monoclinic potassium sodium thallium iodide KNaTl2I4 (space group No. 10), uniaxial strain ∥ [100]: -3% by SevenNet-l3i5 (machine-learned potential) -> volume 42.6 Å³ per atom
RbMgZnBO3Br2 (space group R3) by LDA+U -> volume 22.1 Å³ per atom
tetragonal Pb2ClF5 (space group No. 107) by SevenNet-0 (machine-learned potential) -> volume 25.2 Å³ per atom
MnSb2 (space group I4/mcm) by MS-B86bl -> volume 20.9 Å³ per atom
monoclinic HfZr2S2Se2Te2 (space group No. 8), (001) in-plane biaxial strain of +2.4%, no out-of-plane cell relaxation by DFT-LDA -> computed energy band gap 0.00 eV
cubic MoMn2Al intermetallic (space group No. 225), (001) in-plane biaxial strain of -3% by MACE-MPA-0 (machine-learned potential) -> volume 12.6 Å³ per atom
In3P2As (space group I-4m2) by SCAN+rVV10 -> computed direct band gap 0.624 eV
hexagonal PtAg5 intermetallic (space group No. 187) by LDA+SOC (remark: doubtful: it includes the strain energy of another functional's geometry) -> relative energy E_rel (reference: P-62m structure) -23.05 meV/atom
orthorhombic HfGeO4 (space group No. 65) by WC -> volume 11.1 Å³ per atom [measured: HfGeO4 (I41/a): volume = 10.34 Å³/atom (diffraction)]
monoclinic barium cadmium tin oxide Ba3CdSn2O8 (space group No. 6) by r2SCAN meta-GGA -> crystallographic density D_x 6.522 g cm⁻³, avg. NN distance r_NN 2.219 Å, lattice parameter a 6.507 Å, b 3.384 Å, c lattice constant 10.31 Å, β (conventional cell) 93.60 °
orthorhombic vanadium iridium oxide VIrO4 (space group No. 65), in the unit cell of RuIrO4 by mBEEF -> D(E) averaged from about 0.2 eV below to about 0.2 eV above E_F 0.481 states/eV per atom, spin polarization P close to the Fermi level 19.61 %, max. atomic spin moment m_s 1.217 μ_B
orthorhombic TiGeSi2O8 (space group No. 71), (001) in-plane biaxial strain of +1.6% by r2SCAN meta-GGA -> strain energy 11.02 meV/atom, average in-plane normal stress (+ tensile, − compressive) 12.09 GPa
rhombohedral SnGeBi2Te5 (space group No. 160) by rVV10 -> wavenumber of the lowest-lying optical phonon at the Brillouin zone centre (negative if imaginary) 22.26 cm⁻¹
orthorhombic Be4Te3Se (space group No. 38), (010) in-plane biaxial strain of +2% by r2SCAN meta-GGA (remark: without LO-TO splitting) -> ω_max(Γ) 506 cm⁻¹
tetragonal cesium lead bromide CsPbBr3 (space group No. 140) by optB88-vdW -> volume 40.1 Å³ per atom [measured: CsPbBr3 (Pnma): volume = 39.66 Å³/atom (293 K, diffraction)]
Hf3Zr3As3P2N (space group Cm) by PET-OMAD-S (machine-learned potential) -> volume 17.6 Å³ per atom